diamond cubic silicon in Fd-3m
functional: DFT (LDA)
K_0: 93 GPa
experimental value: bulk modulus 98 GPa (isothermal)

SrCd2Sb2 in P-3m1
functional: DFT-PBEsol
a-axis lattice constant: 4.708 Å
c: 7.731 Å
theoretical density: 6.221 g/cm^3
mean distance to the closest neighbouring atom: 2.961 Å
average nearest-neighbor distance around Sr (CN = 6): 3.332 Å
experimental value: a = 4.709, c = 7.822 Å (diffraction)

HfWTi2O8 in Cmm2
functional: PBE+U
near-Fermi-level density of states (DOS, window half-width ≈ 0.4 eV): 0.231 states/eV per atom
DOS spin polarization near E_F: 44.46 %
maximum spin magnetic moment on a single atom: 0.718 μB

In3Al2GaN6 in P31m
functional: PBEsol+D3(BJ)
remark: doubtful: it includes the strain energy of another functional's geometry
ΔH_f: -0.5 eV/atom

Au2SO4 in Fddd, sheet, 1 layer
functional: DFT-HSE06
calculated lowest direct bandgap: 3.536 eV

ordered Ga0.2Al0.8As in Cm, (010) slab, 6.0 Å slab
functional: HSE06@PBE
ionization potential: 5.7 eV

ordered GaTe0.5Se0.5 in P6_3mc, 2D sheet, thickness of 4 layers
functional: PBE+D3(BJ)
energy of cleavage: 0.3 J/m2

fluorite cadmium(II) fluoride, (110) slab, 3.8 Å slab
functional: PET-MAD-S 1.6 (machine-learned potential)
surface energy: 0.6 J/m2

CdCl2 in R-3m, sheet, 1 layer
functional: PBE+D3(BJ)
remark: doubtful
harmonic average of the effective mass of holes over crystal directions: 1.112 m_e

In6Al in C2/m, neutral Al monovacancy, 35-atom simulation cell, Al-rich chemical potentials
functional: DFT-PBE
ΔE_f: -0.2 eV

TiNbSi4 in Amm2, (010) slab, 7.0 Å slab
functional: SevenNet-0 (machine-learned potential)
surface energy: 1.6 J/m2

PdAl, (110) film, about 9 Å thick
functional: DFT-PBEsol
a-axis lattice constant: 3.044 Å
lattice constant b: 4.305 Å
mean distance to the closest neighbouring atom: 2.573 Å
thickness d from the bottommost to the topmost atom: 6.513 Å

Cs2AgInCl2F4 in I4/mmm
functional: DFT-r2SCAN
volume per atom: 23 Å³ per atom

Al3P2As in Imm2
functional: HSE06@PBE
calculated lowest direct bandgap: 2.282 eV

ordered Al2Mg0.5Zn0.5O4 in F-43m
functional: PBE+D3
isotropic shear modulus μ (Hill approximation): 93.59 GPa
VRH-averaged elastic modulus E: 240.0 GPa
frequency of the highest optical mode at Γ in the computed cell: 758.0 cm⁻¹
mixing enthalpy with respect to Fd-3m Al2ZnO4 and Fd-3m Al2MgO4: -1.437 meV atom⁻¹
isotropic Poisson ratio (VRH): 0.282
polycrystalline longitudinal sound velocity: 8.799 km s⁻¹

PdNiTe2Se2 in P2/m
functional: DFT-PBE
near-Fermi-level density of states (DOS, window half-width ≈ 0.4 eV): 0.490 states/eV per atom